formula & symmetry & functional & remark & magnetic moment per atom [μ_B/atom] & observed \\
\hline
Mn2Cu4GaAl & R-3m & r2SCAN meta-GGA & - & 0.96 & - \\
BeTh3Si3H2 & P-62m & r2SCAN meta-GGA & - & 0.00 & - \\
Al5Rh & I4/mcm & r2SCAN meta-GGA & - & 0.00 & - \\
NbON & Pmmn & r2SCAN+D4 & - & 0.00 & - \\
Li5Ti3Ge2O20B5 & P21/m & r2SCAN meta-GGA & - & 0.00 & - \\
Rh2ThB2C & I4/mmm & r2SCAN meta-GGA & - & 0.00 & - \\
beryllium titanate & R3c & r2SCAN meta-GGA & - & 0.00 & - \\
Pb3In4Na & P-6m2 & r2SCAN meta-GGA & - & 0.00 & - \\
ZnNi2MnO6 & R3 & r2SCAN+U & - & 0.00 & - \\
CuAs & P63/mmc & r2SCAN+rVV10 & - & 0.00 & - \\
PdH & P63/mmc & r2SCAN+rVV10 & - & 0.00 & - \\
Nb6TiZr & R-3m & r2SCAN meta-GGA & the magnetic order is undecided & 0.18 & - \\
Ra2Ge & Fm-3m & r2SCAN meta-GGA & - & 0.00 & - \\
hexagonal SnFe3 & - & r2SCAN meta-GGA & - & 2.00 & net moment 1.7 μB/atom (at 2 K, by SQUID magnetometry, on a single crystal) \\
KAg2VO4 & I-42m & r2SCAN meta-GGA & - & 0.00 & - \\
VUCsO6 & P21/c & r2SCAN+rVV10 & - & 0.00 & - \\
Be8Ni4Zr & I4/mmm & DFT (PBE) & - & 0.00 & - \\
Cu2CaP2 & P-3m1 & r2SCAN meta-GGA & - & 0.00 & - \\
Be3AuSc3Si2 & P-6 & r2SCAN meta-GGA & - & 0.00 & - \\
Zn2InN2F & I-4m2 & r2SCAN+rVV10 & - & 0.00 & - \\
YRhO3 & Pnma & r2SCAN meta-GGA & - & 0.00 & - \\
In2Mg & I4/mmm & DFT (PBEsol) & - & 0.00 & - \\
Be3ZnTe4 & P-43m & HSE06 hybrid DFT & - & 0.00 & - \\
PtMoSi & Pnma & r2SCAN meta-GGA & - & 0.00 & - \\